Simulation summary

Ge$_2$Bi$_2$Te$_5$ [Cm, no. 8], +1.6% isotropic strain within the (100) plane by MACE-MPA-0 (machine-learned potential) → volume 34.4 Å³/atom
grattarolaite (Fe$_3$PO$_7$) by SevenNet-0 (machine-learned potential) (remark: not the ground state) → volume 12.1 Å³/atom; vs experiment: volume 11.54 Å³/atom (diffraction)
ordered Cd$_{0.5}$Zn$_{0.5}$Te [P3m1, no. 156] by MACE-MPA-0 (machine-learned potential) → volume 33.2 Å³/atom
NbGeC$_2$ [P3m1, no. 156] by r²SCAN → volume 13.2 Å³/atom